How well do first-principles methods describe C5H4O2S3 (P21/c)?

### Volume
| source | value | notes |
|---|---|---|
| r²SCAN+rVV10 | 12.21 Å³/atom | calculated |
| experiment | 12.86 Å³/atom | 223 K, diffraction |